orthorhombic CrMnO$_4$ in #65, at 10 GPa by PET-OMat-S (machine-learned potential) => mean atomic volume 9.4 Å3/atom; vs measured: CrMnO4 (Cmcm) at ambient pressure: volume = 12.84 Å³/atom (298 K, diffraction)
trigonal C$_4$Ge$_4$Si$_7$Sn in #156, +0.8% biaxial strain in the (0001) plane by GFN1-xTB (tight binding) => calculated band gap 0.00 eV
TiSi2O6 in C2, -2% biaxial strain in the (001) plane by DFT-PBE => calculated band gap 4.27 eV
Be2TaScSn2 in P-3m1, at 4 GPa by MACE-MPA-0 (machine-learned potential) => mean atomic volume 16.5 Å3/atom